First-principles data

compound  symmetry  system  method  result  experiment
α-Cr₂O₃  -  -  LDA  cell volume per atom 8.9 A^3/atom  volume = 9.64 Å³/atom (298 K, diffraction)
ZrSiTe  P4/nmm  on the lattice of ZrSiSe  PBEsol  density of electronic states g(E) within roughly 0.2 eV on either side of the Fermi level 0.272 states/eV per atom; Voigt–Reuss–Hill shear modulus 102.2 GPa; E_Hill 256.3 GPa; stiffness matrix element C11 277.5 GPa; stiffness matrix element C12 131.6 GPa; stiffness matrix element C13 130.2 GPa  -